{"compound": "orthorhombic SiZrO4", "space_group": "Pmmn", "experimental value": "SiZrO4 (phase not stated): density = 4.7 g/cm³", "method": "LDA", "crystal density [g/cm^3]": 5.157, "mean NN distance [Å]": 1.866, "cell parameter a [Å]": 3.083, "b lattice parameter [Å]": 3.524, "lattice constant c [Å]": 10.86, "avg. NN distance at the Si site (8 neighbors) [Å]": 2.152}
{"compound": "NiAl5", "space_group": "Amm2", "method": "PBEsol", "crystal density [g/cm^3]": 3.634, "mean NN distance [Å]": 2.642, "cell parameter a [Å]": 4.412, "b lattice parameter [Å]": 2.829, "lattice constant c [Å]": 14.18, "avg. NN distance at the Ni site (12 neighbors) [Å]": 2.694}
{"compound": "WP", "space_group": "I41md", "experimental value": "WP (Pnma): density = 12.365 g/cm³ (X-ray)", "method": "PBEsol", "crystal density [g/cm^3]": 12.46, "mean NN distance [Å]": 2.448, "cell parameter a [Å]": 3.211, "lattice constant c [Å]": 11.10, "avg. NN distance at the W site (6 neighbors) [Å]": 2.451}
{"compound": "trigonal MgGe2SiO5", "space_group": "P3m1", "method": "rVV10", "crystal density [g/cm^3]": 3.804, "mean NN distance [Å]": 1.936, "cell parameter a [Å]": 3.014, "lattice constant c [Å]": 15.40, "avg. NN distance at the Si site (6 neighbors) [Å]": 1.930}
{"compound": "tetragonal TiTaC2", "space_group": "P4/mmm", "method": "PBEsol", "crystal density [g/cm^3]": 10.04, "mean NN distance [Å]": 2.182, "cell parameter a [Å]": 3.097, "lattice constant c [Å]": 4.363, "avg. NN distance at the Ta site (6 neighbors) [Å]": 2.187}
{"compound": "orthorhombic Fe2PdPt3Ni2", "space_group": "Pmmm", "method": "PBEsol", "crystal density [g/cm^3]": 14.56, "mean NN distance [Å]": 2.625, "cell parameter a [Å]": 3.804, "b lattice parameter [Å]": 3.809, "lattice constant c [Å]": 7.245, "avg. NN distance at the Pd site (12 neighbors) [Å]": 2.648}
{"compound": "hexagonal gadolinium sesquioxide", "space_group": "P6/mmm", "experimental value": "Gd2O3 (cubic, Ia-3): density = 7.41 g/cm³", "method": "PBEsol", "crystal density [g/cm^3]": 6.288, "mean NN distance [Å]": 2.316, "cell parameter a [Å]": 5.992, "lattice constant c [Å]": 3.079, "shortest Gd nearest-neighbor distance [Å]": 2.316}
{"compound": "orthorhombic Ti3Pt3Ge2Si", "space_group": "C2221", "method": "PBE", "crystal density [g/cm^3]": 9.442, "mean NN distance [Å]": 2.558, "cell parameter a [Å]": 5.961, "b lattice parameter [Å]": 17.87, "lattice constant c [Å]": 5.958}
{"compound": "trigonal Cd3S2Te", "space_group": "P3m1", "method": "LDA", "crystal density [g/cm^3]": 5.451, "mean NN distance [Å]": 2.542, "cell parameter a [Å]": 4.227, "lattice constant c [Å]": 10.41, "avg. NN distance at the Cd site (4 neighbors) [Å]": 2.600}
{"compound": "monoclinic InAlN2", "space_group": "Cm", "method": "PBE", "crystal density [g/cm^3]": 5.372, "mean NN distance [Å]": 1.974, "cell parameter a [Å]": 12.23, "b lattice parameter [Å]": 3.332, "lattice constant c [Å]": 5.822, "interaxial angle β in the conventional cell [degrees]": 117.7}
{"compound": "ZrSiC2", "space_group": "P3m1", "method": "PBE", "crystal density [g/cm^3]": 4.426, "mean NN distance [Å]": 2.000, "cell parameter a [Å]": 3.333, "lattice constant c [Å]": 16.76, "avg. NN distance at the Zr site (4 neighbors) [Å]": 2.148}
{"compound": "cubic GdIn3", "space_group": "Pm-3m", "experimental value": "a = 4.607 Å (single crystal, 295 K, X-ray diffraction)", "method": "PBEsol", "crystal density [g/cm^3]": 8.657, "mean NN distance [Å]": 3.240, "cell parameter a [Å]": 4.583, "avg. NN distance at the Gd site (12 neighbors) [Å]": 3.240}
{"compound": "rhombohedral iron tribromide", "space_group": "R-3", "experimental value": "density = 4.5 g/cm³ (hexagonal), a = 6.42, c = 18.4 Å (α-TiCl3 type, X-ray diffraction)", "method": "rev-vdW-DF2", "remark": "not the ground state", "crystal density [g/cm^3]": 4.546, "mean NN distance [Å]": 2.546, "cell parameter a [Å]": 6.387, "lattice constant c [Å]": 18.33, "avg. NN distance at the Fe site (6 neighbors) [Å]": 2.547}
{"compound": "CoPtPdNi", "space_group": "Pmmm", "method": "PBEsol", "crystal density [g/cm^3]": 13.63, "mean NN distance [Å]": 2.599, "cell parameter a [Å]": 3.591, "b lattice parameter [Å]": 3.757, "lattice constant c [Å]": 3.785, "avg. NN distance at the Co site (12 neighbors) [Å]": 2.625}
{"compound": "Heusler Ni2CuSn", "experimental value": "a = 5.934 Å (D0_3)", "method": "PBEsol", "crystal density [g/cm^3]": 9.710, "mean NN distance [Å]": 2.553, "cell parameter a [Å]": 5.896, "avg. NN distance at the Cu site (8 neighbors) [Å]": 2.553}
{"compound": "VNiP", "space_group": "F-43m", "method": "PBEsol", "crystal density [g/cm^3]": 5.998, "mean NN distance [Å]": 2.329, "cell parameter a [Å]": 5.380, "avg. NN distance at the P site (4 neighbors) [Å]": 2.329}
{"compound": "KBiZrTiO6", "space_group": "Cm", "method": "PBE", "crystal density [g/cm^3]": 4.575, "mean NN distance [Å]": 2.021, "cell parameter a [Å]": 11.21, "b lattice parameter [Å]": 5.668, "lattice constant c [Å]": 6.057, "interaxial angle β in the conventional cell [degrees]": 114.3}
{"compound": "A15 V3Ir", "space_group": "Pm-3n", "experimental value": "a = 4.788 Å (experimental value quoted from ICSD 104591)", "method": "PBE", "crystal density [g/cm^3]": 10.47, "mean NN distance [Å]": 2.462, "cell parameter a [Å]": 4.783, "avg. NN distance at the Ir site (12 neighbors) [Å]": 2.674}
{"compound": "trigonal HgZn5S6", "space_group": "P3m1", "method": "PBE", "crystal density [g/cm^3]": 4.701, "mean NN distance [Å]": 2.370, "cell parameter a [Å]": 3.899, "lattice constant c [Å]": 19.32, "avg. NN distance at the Hg site (4 neighbors) [Å]": 2.542}
{"compound": "hexagonal Mg2ReB6", "space_group": "P6/mmm", "method": "PBEsol", "crystal density [g/cm^3]": 6.104, "mean NN distance [Å]": 1.966, "cell parameter a [Å]": 3.003, "lattice constant c [Å]": 10.44, "avg. NN distance at the Re site (12 neighbors) [Å]": 2.410}
{"compound": "orthorhombic TaSbO5", "space_group": "Cmcm", "method": "PBEsol", "crystal density [g/cm^3]": 6.609, "mean NN distance [Å]": 1.923, "cell parameter a [Å]": 3.862, "b lattice parameter [Å]": 13.02, "lattice constant c [Å]": 7.651, "avg. NN distance at the Sb site (6 neighbors) [Å]": 1.984}
{"compound": "orthorhombic IrRuGe2", "space_group": "Pmc21", "method": "PBE", "crystal density [g/cm^3]": 11.96, "mean NN distance [Å]": 2.500, "cell parameter a [Å]": 3.096, "b lattice parameter [Å]": 6.610, "lattice constant c [Å]": 5.948, "avg. NN distance at the Ru site (10 neighbors) [Å]": 2.737}
{"compound": "trigonal HfPI", "space_group": "P3m1", "method": "PBE+D3(BJ)", "crystal density [g/cm^3]": 7.146, "mean NN distance [Å]": 2.675, "cell parameter a [Å]": 3.801, "lattice constant c [Å]": 6.245, "avg. NN distance at the Hf site (3 neighbors) [Å]": 2.511}
{"compound": "hexagonal Ti3C2Ge", "space_group": "P63/mmc", "experimental value": "density = 5.55 g/cm³ (theoretical density from lattice parameters), a = 3.09, c = 17.764 Å (powder X-ray diffraction)", "method": "PBEsol", "crystal density [g/cm^3]": 5.543, "mean NN distance [Å]": 2.200, "cell parameter a [Å]": 3.064, "lattice constant c [Å]": 17.70, "avg. NN distance at the Ge site (6 neighbors) [Å]": 2.729}
{"compound": "B2 PtAl", "space_group": "Pm-3m", "experimental value": "PtAl (P213): density = 12.8 g/cm³ (X-ray)", "method": "PBEsol", "crystal density [g/cm^3]": 12.81, "mean NN distance [Å]": 2.654, "cell parameter a [Å]": 3.065, "avg. NN distance at the Pt site (8 neighbors) [Å]": 2.654}
{"compound": "low-temperature phase MnBi", "space_group": "P63/mmc", "experimental value": "density = 9040 kg/m³ (NiAs type), a = 4.27, c = 6.15 Å (NiAs type)", "method": "r2SCAN", "crystal density [g/cm^3]": 8.999, "mean NN distance [Å]": 2.911, "cell parameter a [Å]": 4.296, "lattice constant c [Å]": 6.095, "avg. NN distance at the Bi site (6 neighbors) [Å]": 2.911}
{"compound": "rhombohedral ScInN2", "space_group": "R-3m", "method": "PBE", "crystal density [g/cm^3]": 6.367, "mean NN distance [Å]": 2.291, "cell parameter a [Å]": 3.269, "lattice constant c [Å]": 31.76, "avg. NN distance at the In site (6 neighbors) [Å]": 2.338}
{"compound": "orthorhombic ScGaAlN3", "space_group": "Imm2", "method": "PBE", "crystal density [g/cm^3]": 5.096, "mean NN distance [Å]": 2.085, "cell parameter a [Å]": 3.026, "b lattice parameter [Å]": 4.379, "lattice constant c [Å]": 9.035, "avg. NN distance at the Sc site (6 neighbors) [Å]": 2.198}
{"compound": "cubic Cs2ScInI6", "space_group": "Fm-3m", "method": "PBE", "crystal density [g/cm^3]": 4.044, "mean NN distance [Å]": 3.251, "cell parameter a [Å]": 12.49, "d_avg (I site to first-shell neighbours) [Å]": 2.904}
{"compound": "hexagonal SrPd5", "space_group": "P6/mmm", "experimental value": "density = 9.266 g/cm³ (Cu5Ca type), a = 5.41, c = 4.42 Å (quoted from Pearson's handbooks)", "method": "PBEsol", "crystal density [g/cm^3]": 9.489, "mean NN distance [Å]": 2.743, "cell parameter a [Å]": 5.360, "lattice constant c [Å]": 4.359, "avg. NN distance at the Sr site (18 neighbors) [Å]": 3.334}
{"compound": "InAl", "space_group": "Cmmm", "method": "PBE", "crystal density [g/cm^3]": 5.297, "mean NN distance [Å]": 3.126, "cell parameter a [Å]": 4.536, "b lattice parameter [Å]": 4.556, "lattice constant c [Å]": 4.302, "avg. NN distance at the Al site (14 neighbors) [Å]": 3.321}
{"compound": "FeMnB2", "space_group": "I-4m2", "method": "PBEsol", "crystal density [g/cm^3]": 6.943, "mean NN distance [Å]": 1.959, "cell parameter a [Å]": 2.905, "lattice constant c [Å]": 15.01, "avg. NN distance at the Mn site (7 neighbors) [Å]": 2.142}